{"formula": "ordered In0.5Ga0.5P0.25As0.75", "sg": "#35", "xc": "r2SCAN meta-GGA", "volume per atom [Å³ per atom]": 24.8}
{"formula": "Ni3Sb", "sg": "#221", "xc": "PET-OMat-S (machine-learned potential)", "volume per atom [Å³ per atom]": 12.9, "expt.": "Ni3Sb (Pmmn): volume = 13.02 Å³/atom (diffraction)"}
{"formula": "Ni2GeS4", "sg": "#227", "case": "(001) in-plane biaxial strain of -3%", "xc": "r2SCAN meta-GGA", "volume per atom [Å³ per atom]": 16.6}
{"formula": "InCuAl2O4", "sg": "#187", "case": "under uniaxial strain of -0.75% in the [11-20] direction", "xc": "PET-MAD-S 1.6 (machine-learned potential)", "volume per atom [Å³ per atom]": 10.8}